Calculated properties

formula	symmetry	system	theory	remark	calculated minimum direct energy gap [eV]	experiment
AlGa₅P₆	No. 8	-	HSE06@PBE	-	2.240	-
CuInCl4	P2/m	-	LDA	-	0.562	-
TiSiC₂	No. 156	-	GW (G0W0@PBE)	-	1.759	-
SnTiZn₂O₆	No. 146	+1.5% uniaxial strain along [0001]	vdW-DF2	-	2.933	-
AlBN₂	No. 156	-4.5% biaxial strain in the (0001) plane, other dimensions held	HSE06	-	6.483	-
Zn₆HgMgS₈	No. 156	-	PBE0@PBE	-	2.862	-
cubic perovskite PbCsCl₃	-	-	RPBE	-	2.595	-
MoSTe	No. 160	-	LDA	-	1.517	-
Y2MgZrO6	P21/c	on the lattice of Y2CdZrO6	HSE06@PBE	-	5.409	-
ZnHg₂Te₃	No. 5	+1% uniaxial strain along [001], other dimensions held	PBEsol	-	0.706	-
ZnCd₂BeSe₄	No. 6	-	revPBE	-	1.076	-
Mg₄I₅Br₃	-	two-dimensional (2D) nanosheet, +3% biaxial strain in its plane	HSE06@PBE	-	4.726	-
TaLiO₃	No. 15	-3% biaxial strain in the (100) plane, other dimensions held	PBE0@PBE	-	6.763	unstrained TaLiO3 (R3c): smallest direct gap = 4.9 eV (298 K)
alpha-quartz SiO₂	No. 154	+1.5% uniaxial strain along [1-100]	r²SCAN+D3(BJ)	-	6.787	unstrained SiO2 (P42/mnm): optical gap = 8.75 eV (single crystal, 290 K, optical absorption threshold)
MoWS₄	No. 187	-	PBE0	-	2.875	MoWS4 (alloy, P63/mmc): smallest direct gap = 1.85 eV (photoluminescence)
InAlPAs	R3m	+3% biaxial strain in the (0001) plane	HSE06@PBE	-	1.397	-
RuSi	P213	on the lattice of FeSi	GW (G0W0@PBE)	doubtful: the step to a band edge, which was taken from another method's bands, may not hold here	0.226	-
SnGeSi₂O₈	No. 5	-1.2% biaxial strain in the (100) plane	HSE06@PBE	-	5.139	-
BaPbTi2O6	Pmm2	-	HSE06	-	3.458	-
ScCuOTe	Pmm2	+3% biaxial strain in the (001) plane	HSE06	-	0.606	-
HfPtS4	P2/m	-	GLLB-SC	-	1.431	-
B3N2As	Cm	-	GW (G0W0@PBE)	-	2.161	-
LiBr	Fm-3m	on the lattice of LiCl	GW (G0W0@PBE)	-	8.298	unstrained LiBr (NaCl structure, Fm-3m): band gap = 7.95 eV
HfZr3S8	P-4m2	-	HSE06@PBE	-	1.860	-
GaAlCu₂O₄	No. 164	-	r²SCAN0	-	4.967	-
wurtzite AlN	No. 186	+0.8% uniaxial strain along [11-20]	GW (G0W0@LDA)	-	5.784	unstrained AlN (adamantine, P63mc): band gap = 6.2 eV (300 K)
ZnTe	P63mc	-	HSE06@PBE	-	2.260	ZnTe (sphalerite, F-43m): band gap = 2.25 eV (at Γ)
SnTi₂Pb₃O₉	No. 8	-2% uniaxial strain along [001]	BLYP	-	2.129	-
YKS₂	No. 166	+1.5% uniaxial strain along [11-20]	HSE06@PBE	-	4.179	-
Sn₃HfO₈	No. 10	on the lattice of HfTi3O8	PBE	-	2.789	-
CdHgS₂	No. 156	on the lattice of HgZnS2	HSE06@PBE	-	1.372	-
GeO	P4/nmm	at 0.5 GPa	HSEsol	-	2.622	-